{"formula": "Li2TaNbO6", "sg": "R-3", "xc": "GGA-PBE", "lattice parameter along the a axis [Å]": 5.210, "lattice constant c [Å]": 13.85, "mass density [g/cc]": 5.870, "avg. NN distance r_NN [Å]": 1.998, "d_min(Li–first shell) [Å]": 2.009, "largest Li–ligand distance in the first coordination shell [Å]": 2.009}
{"formula": "InAuSb2", "sg": "R3m, #160", "xc": "rSCAN", "DOS within ~0.2 eV of E_F [states/eV per atom]": 0.626, "mean magnitude of the group velocity on the Fermi surface [10⁵ m/s]": 6.047}
{"formula": "HfSnSe2Te2", "case": "two-dimensional (2D) nanosheet", "xc": "r²SCAN", "remark": "doubtful", "work function φ [eV]": 5.62}
{"formula": "Rb4MnO3", "sg": "P-1", "xc": "PBE+U", "volume [Å³ per atom]": 25.3}
{"formula": "InGaSc2N4", "sg": "R3m, #160", "case": "under biaxial strain of +3% in the (0001) plane", "xc": "GGA-PBE", "directionally averaged hole effective mass (harmonic mean) [m0]": 0.535, "energy relative to the unstrained structure [meV/atom]": 20.31, "⟨σ_∥⟩ (tension positive) [GPa]": 7.414}
{"formula": "HfVO4", "sg": "Pc, #7", "case": "under biaxial strain of -3% in the (001) plane", "xc": "r²SCAN", "calculated band-gap energy [eV]": 0.36}
{"formula": "rock-salt NbC", "sg": "Fm-3m", "xc": "r²SCAN", "volume [Å³ per atom]": 11.4, "expt.": "volume = 11.16 Å³/atom (diffraction)"}
{"formula": "HgInGaTe4", "sg": "I-4, #82", "case": "under biaxial strain of +1.5% in the (001) plane", "xc": "r²SCAN", "remark": "without LO-TO splitting", "maximum zone-center phonon frequency (no LO-TO splitting) [1/cm]": 203}
{"formula": "SnSb7", "sg": "R-3, #148", "xc": "PET-MAD-S 1.6 (machine-learned potential)", "Voigt–Reuss–Hill shear modulus [GPa]": 19.89, "Young's modulus (Voigt–Reuss–Hill average) [GPa]": 50.59}
{"formula": "LaScAl2O6", "sg": "P2_1/c, #14", "xc": "PBEsol0", "calculated band-gap energy [eV]": 5.99}
{"formula": "cubic K3Sb", "sg": "Fm-3m", "case": "at 0.5 GPa", "xc": "GGA-PBEsol", "remark": "without LO-TO splitting", "maximum zone-center phonon frequency (no LO-TO splitting) [1/cm]": 122}
{"formula": "BaSrIn2O5", "sg": "Cc", "case": "+1.5% uniaxial strain along [100]", "xc": "GGA-PBE", "energy relative to the unstrained structure [meV/atom]": 0.972, "σ_uniaxial (tensile > 0) [GPa]": 1.247}
{"formula": "rock-salt SrSe", "case": "+2.4% [001] uniaxial strain, lateral dimensions fixed", "xc": "GGA-PBEsol", "avg. NN distance r_NN [Å]": 3.098, "d_min(Sr–first shell) [Å]": 3.098, "largest Sr–ligand distance in the first coordination shell [Å]": 3.172}
{"formula": "cubic CsCaBr3", "xc": "GGA-PBE", "volume [Å³ per atom]": 38.4}
{"formula": "La5YO9", "sg": "R3, #146", "case": "under biaxial strain of +3.6% in the (0001) plane", "xc": "GGA-PBE", "directionally averaged hole effective mass (harmonic mean) [m0]": 2.071, "energy relative to the unstrained structure [meV/atom]": 26.03, "⟨σ_∥⟩ (tension positive) [GPa]": 6.822}
{"formula": "InBiGaAlSb4", "sg": "Ama2, #40", "xc": "r²SCAN", "DOS within ~0.4 eV of E_F [states/eV per atom]": 0.195, "total energy with respect to the I-4-ordered phase [meV/atom]": -0.951}
{"formula": "RuFe4", "sg": "Fmmm, #69", "case": "sheared by +1.8% between the [001] and [100] axes", "xc": "GGA-PBEsol", "net spin moment [Bohr magnetons per atom]": 1.96}
{"formula": "GeSiO4", "sg": "P2_1/c, #14", "xc": "GGA-PBEsol", "effective mass of electrons [m0]": 0.36}
{"formula": "Co", "sg": "Fm-3m, #225", "xc": "GGA-PBEsol", "DOS within ~0.2 eV of E_F [states/eV per atom]": 1.145, "mean magnitude of the group velocity on the Fermi surface [10⁵ m/s]": 3.738, "near-E_F spin polarization [%]": -73.58, "Voigt–Reuss–Hill shear modulus [GPa]": 115.3, "Young's modulus (Voigt–Reuss–Hill average) [GPa]": 298.6, "single-crystal elastic constant C11 [GPa]": 333.0, "expt.": "Young's modulus = 199.7 GPa (β (fcc), 298 K), C11 = 225 GPa (298 K); Co (P63/mmc): shear modulus = 77 GPa (polycrystal, 298 K)"}
{"formula": "WMoS2Te2", "sg": "P3m1, #156", "case": "under biaxial strain of +3% in the (0001) plane", "xc": "HSE06@PBE", "calculated band-gap energy [eV]": 0.74}
{"formula": "Mg2CdZnTe4", "sg": "P3m1, #156", "xc": "GGA-PBEsol", "volume [Å³ per atom]": 32.2}
{"formula": "GeSi14C", "sg": "P3m1", "xc": "GGA-PBE", "DOS within ~0.4 eV of E_F [states/eV per atom]": 0.067}
{"formula": "ZrSi2O6", "sg": "C222", "case": "+4.5% biaxial strain in the (010) plane, other dimensions held", "xc": "GGA-PBE", "avg. NN distance r_NN [Å]": 1.702, "d_min(O–first shell) [Å]": 1.662, "largest O–ligand distance in the first coordination shell [Å]": 1.675}
{"formula": "SrLa2P2Cl2", "sg": "Cc, #9", "xc": "HSE06@PBE", "calculated minimum direct band gap [eV]": 1.921}